Calculated properties

We ran PBEsol on triclinic Co$_{2}$Rh$_{4}$Ni$_{5}$ (space group P$\bar{1}$, triclinic) and found that its mean density of states in a window of roughly ±0.4 eV centred on E$_{F}$ is 1.470 states/eV per atom, its spin polarization ratio near the Fermi energy is -20.58 % and its maximum atom-resolved spin moment is 1.775 μB.
We ran MACE-MPA-0 (machine-learned potential) on tetragonal SrCd$_{4}$Ge$_{3}$ (space group P4/mmm, tetragonal) and found that its volume per atom is 24 A^3/atom.
We ran MACE-MPA-0 (machine-learned potential) on CoGeSi (space group P63/mmc) (remark: without LO-TO splitting) and found that its top zone-centre optical mode is 329 cm-1.
When Ti6CrSb2 (space group Amm2) (+2% uniaxial strain along [001]) is calculated with PBEsol, the mean density of states in a window of roughly ±0.2 eV centred on E$_{F}$ is 1.074 states/eV per atom, the strain energy per atom is 1.328 meV per atom and the uniaxial stress (+ tensile, − compressive) is 1.780 GPa.
We ran SevenNet-l3i5 (machine-learned potential) on cubic W$_{6}$InSn (space group Pm$\bar{3}$, cubic) and found that its Hill shear modulus is 60.26 GPa, its VRH Young's modulus is 164.7 GPa, its elastic stiffness constant C$_{11}$ is 335.0 GPa, its elastic stiffness constant C$_{12}$ is 140.9 GPa, its elastic stiffness constant C$_{44}$ is 43.37 GPa and its ν$_{VRH}$ is 0.366.
When monoclinic Ba$_{2}$Bi$_{2}$O$_{5}$ (space group P2$_{1}$/c, monoclinic) (P = 1.5 GPa) is calculated with HSE06, the calculated E$_{g}$ is 2.8 eV.
We ran r2SCAN on rhombohedral ScNi$_{2}$TaO$_{6}$ (space group R3, rhombohedral) (remark: without LO-TO splitting) and found that its top zone-centre optical mode is 769 cm-1.
When C15b Laves phase CaMgNi$_{4}$ is calculated with SevenNet-0 (machine-learned potential), the E$_{f}$ is -0.2 eV atom⁻¹.
When D019 Fe3Ga (space group P63/mmc) (spins parallel) is calculated with r2SCAN, the calculated E$_{g}$ is 0.0 eV.
We ran SevenNet-l3i5 (machine-learned potential) on hexagonal CeZnPb (space group P6$_{3}$/mmc, hexagonal) and found that its Hill shear modulus is 13.25 GPa, its VRH Young's modulus is 36.26 GPa, its elastic stiffness constant C$_{11}$ is 92.50 GPa, its elastic stiffness constant C$_{12}$ is 67.23 GPa, its elastic stiffness constant C$_{13}$ is 47.49 GPa and its elastic stiffness constant C$_{33}$ is 36.68 GPa.
When tetragonal SiGeS$_{4}$ (space group I$\bar{4}$, tetragonal) ((100) in-plane biaxial strain of -3%, no out-of-plane cell relaxation) is calculated with SCAN, the calculated E$_{g}$ is 2.8 eV.
We ran HSE06 on orthorhombic Ba$_{3}$WN$_{3}$ (space group Cmcm, orthorhombic) and found that its calculated E$_{g}$ is 0.0 eV.
We ran r2SCAN on monoclinic PbZrTi$_{2}$O$_{7}$ (space group P2$_{1}$/m, monoclinic) (constrained to the PbHf$_{2}$ZrO$_{7}$ lattice) and found that its m$_{h}$* (harmonic average over directions) is 1.985 m0.
We ran B1WC on tetragonal Cs$_{5}$AuO$_{2}$Se (space group P4/mmm, tetragonal) (constrained to the Cs$_{5}$AuO$_{2}$Te lattice) and found that its calculated E$_{g}$ is 2.4 eV.
We ran PBEsol on trigonal Fe$_{2}$Co$_{9}$Pd (space group P3m1, trigonal) (-1% axial strain in the [0001] direction) and found that its volume per atom is 11 A^3/atom.
When tetragonal K$_{2}$MgH$_{4}$ (space group I4/mmm, tetragonal) is calculated with HSE06@PBE, the calculated E$_{g}$ is 4.6 eV.
When trigonal Ru$_{5}$Pt$_{2}$Si$_{2}$Ge$_{2}$ (space group P3m1, trigonal) is calculated with r2SCAN (remark: doubtful: it includes the strain energy of another functional's geometry), the E$_{f}$ is -0.2 eV atom⁻¹.
We ran SCAN on rhombohedral NaIBr$_{2}$ (space group R$\bar{3}$m, rhombohedral) and found that its calculated E$_{g}$ is 1.6 eV.
We ran LDA on YPt2P2 (space group P4/nmm) and found that its E$_{f}$ is -1.0 eV atom⁻¹.
When trigonal Ni$_{2}$PdIn$_{2}$ (space group P3m1, trigonal) is calculated with LDA, the mean density of states in a window of roughly ±0.2 eV centred on E$_{F}$ is 0.539 states/eV per atom.
When monoclinic Pb$_{6}$Cd$_{4}$Se$_{4}$TeS$_{5}$ (space group Pm, monoclinic) (-3% axial strain in the [100] direction) is calculated with SevenNet-0 (machine-learned potential), the strain energy per atom is 2.840 meV per atom and the uniaxial stress (+ tensile, − compressive) is -1.117 GPa.
When InGaP2 (alloy, F-43m) is measured, the electron mass is 0.092 m_e (film, optically detected cyclotron resonance). We ran GLLB-SC on trigonal InGaP$_{2}$ (space group P3m1, trigonal) (under biaxial strain of +1.5% in the (0001) plane) and found that its conduction-band effective mass is 0.12 m0.
Measurements on SiC (phase not stated) find a formation enthalpy of -15 kcal/mol (298 K). We ran LDA on 84R-carborundum and found that its E$_{f}$ is -0.3 eV atom⁻¹.
We ran r2SCAN on VHg (space group P21/m) and found that its avg. Fermi velocity v$_{F}$ is 3.177 10⁵ m/s.
We ran rSCAN on Ba2LaTaO6 (space group R-3) (+1.5% uniaxial strain along [1-100]) (remark: doubtful) and found that its m$_{h}$* (harmonic average over directions) is 1.623 m0.
When orthorhombic Pb$_{2}$CdSnTe$_{4}$ (space group Cmme, orthorhombic) is calculated with PBEsol (remark: doubtful: it relaxed to a cell whose proportions differ from the given one's by over 8%), the mean density of states in a window of roughly ±0.4 eV centred on E$_{F}$ is 0.134 states/eV per atom and the E − E(I4/mmm ordering) is -10.03 meV per atom.
Measurements on TaP (I41md) find a band gap of 0 eV (metallic, no gap). We ran optB88-vdW on cubic TaP (tantalum monophosphide) (space group Fm$\bar{3}$m, cubic) and found that its calculated E$_{g}$ is 0.0 eV.
We ran r2SCAN on CoNi3Cu2 (space group P-3m1) and found that its mean density of states in a window of roughly ±0.4 eV centred on E$_{F}$ is 0.873 states/eV per atom, its spin polarization ratio near the Fermi energy is -64.61 %, its Hill shear modulus is 83.57 GPa, its VRH Young's modulus is 219.5 GPa, its elastic stiffness constant C$_{11}$ is 342.9 GPa and its elastic stiffness constant C$_{12}$ is 143.6 GPa.
When orthorhombic Cd$_{2}$HgZnSe$_{4}$ (space group Amm2, orthorhombic) is calculated with r2SCAN, the calculated E$_{g}$ is 0.6 eV.
We ran PBEsol on tetragonal Ni$_{12}$AlSi$_{3}$ (space group P4/mmm, tetragonal) (+1.5% axial strain in the [001] direction) and found that its volume per atom is 11 A^3/atom.
When NbZrW2C4 (space group Imma) (Imma order with 46% unlike pairs) is calculated with r²SCAN+rVV10+SOC (remark: doubtful: it includes the strain energy of another functional's geometry), the E$_{f}$ is -0.4 eV atom⁻¹.
When tetragonal O (oxygen) (space group P4$_{2}$/mnm, tetragonal) (P = 1.5 GPa) is calculated with TASK, the total magnetic moment per atom is 1.0 μB/atom.